{"compound": "BaCrS2", "space_group": "P4/nmm, No. 129", "system": "Cs-for-Ba substitution (Cs_Ba), 1/8 substitution", "method": "DFT-r2SCAN", "substitution energy [eV]": 2.4}
{"compound": "W3Cr", "space_group": "Fm-3m, No. 225", "method": "SevenNet-l3i5 (machine-learned potential)", "bulk modulus [GPa]": 313}
{"compound": "NiCu2Sn4", "space_group": "C2/m", "method": "BLYP", "density of states within about 0.4 eV of the Fermi level [states/eV per atom]": 0.397}
{"compound": "Cs2SrMnBr6", "space_group": "P-3m1", "system": "(10-10) surface, 13.3 Å film", "method": "SOGGA", "ionization energy [eV]": 4.8}
{"compound": "La5YAs6(010) surface", "space_group": "C2/m, No. 12", "system": "film thickness 12.8 Å", "method": "DFT-r2SCAN", "mean distance to the nearest neighbour [Å]": 2.956, "distance between the film's outermost nuclei [Å]": 10.64, "shortest distance between two atoms [Å]": 2.892}
{"compound": "CdHg3Te4", "space_group": "Amm2, No. 38", "method": "MACE-MPA-0+D3(BJ) (machine-learned potential)", "energy of formation [eV/atom]": -0.1}
{"compound": "MnNiCu2(100) surface", "space_group": "I-4m2, No. 119", "system": "film thickness 7.2 Å", "method": "r2SCAN+rVV10", "calculated band gap [eV]": 0.0}
{"compound": "Hf3TaSe8", "system": "neutral Se-site vacancy (V_Se) (site 1 of 4) in a sheet, calculated in a cell of 36 atoms", "method": "DFT-r2SCAN", "work function [eV]": 4.9}
{"compound": "HfS", "space_group": "I41md, No. 109", "method": "DFT-PBEsol", "energy of formation [eV/atom]": -1.6}
{"compound": "Ti3AgAl4", "space_group": "P2/m, No. 10", "system": "W-for-Ti substitution (W_Ti) (next to 8 Al and 4 Ti), 8.33% W doping", "method": "DFT-PBEsol", "density of states within about 0.4 eV of the Fermi level [states/eV per atom]": 0.684}
{"compound": "HfPtZn", "space_group": "Cmcm", "system": "(100) surface, 6.5 Å film", "method": "DFT-r2SCAN", "surface energy [J/m2]": 2.0}
{"compound": "HfPd14Ag", "space_group": "P4/mmm, No. 123", "method": "r2SCAN+SOC", "density of states within about 0.4 eV of the Fermi level [states/eV per atom]": 1.042}
{"compound": "Pd2InAl", "space_group": "P4/mmm, No. 123", "method": "PET-OMat-S (machine-learned potential)", "lowest optical phonon at the zone centre (negative if imaginary) [cm⁻¹]": 80.89}
{"compound": "TeSe2", "space_group": "R-3m, No. 166", "system": "nanosheet, 3 layers thick", "method": "PBEsol+D3(BJ)", "ionization energy [eV]": 5.6}
{"compound": "NbMoCN", "space_group": "P-6m2, No. 187", "system": "Ti-for-Mo substitution (Ti_Mo), 1/8 substitution", "method": "DFT-HSE06", "density of states within about 0.4 eV of the Fermi level [states/eV per atom]": 0.299}
{"compound": "BaBi2O4", "space_group": "C2/m", "system": "sheet, 1 layer", "method": "r2SCAN+D3(BJ)", "calculated smallest direct gap [eV]": 3.749}
{"compound": "orthorhombic La2CoO4", "method": "PET-OMat-S (machine-learned potential)", "volume [Å³/atom]": 14, "lab value": "volume 13.50 Å³/atom (diffraction)"}
{"compound": "RuPdAs", "space_group": "F-43m, No. 216", "system": "neutral Pd-site vacancy (V_Pd), calculated in a cell of 48 atoms", "method": "DFT-r2SCAN", "mean outward shift of the defect site's first shell of neighbours [Å]": -0.208, "largest shift of a host atom [Å]": 0.208}
{"compound": "TaPtZn2", "space_group": "P4mm, No. 99", "system": "W-for-Ta substitution (W_Ta), 1/8 substitution", "method": "DFT-r2SCAN", "lattice constant a [Å]": 2.847, "lattice constant c [Å]": 7.347, "mean distance from the doped site to its 12 nearest neighbours [Å]": 2.792, "change in volume per atom [%]": -0.433}
{"compound": "CaAsP2", "space_group": "P-1, No. 2", "method": "DFT-r2SCAN", "volume [Å³/atom]": 21}
{"compound": "Ni3Sn", "space_group": "P63/mmc", "method": "DFT-HSE06", "density of states within about 0.2 eV of the Fermi level [states/eV per atom]": 0.339}
{"compound": "MgCu9Sn2", "space_group": "R-3m", "method": "DFT-r2SCAN", "density of states within about 0.4 eV of the Fermi level [states/eV per atom]": 0.327}
{"compound": "Si5Ge2Sn3", "space_group": "Imm2, No. 44", "method": "DFT-r2SCAN", "lattice constant a [Å]": 4.112, "lattice constant b [Å]": 4.115, "lattice constant c [Å]": 29.25}
{"compound": "InAl7As7Sb", "space_group": "Cm, No. 8", "system": "neutral As-site vacancy (V_As) (site 3 of 7), 48-atom supercell, referenced to the pure elements", "method": "DFT-HSE06", "remark": "doubtful: it includes the strain energy of another functional's geometry", "defect formation energy [eV]": 4.7}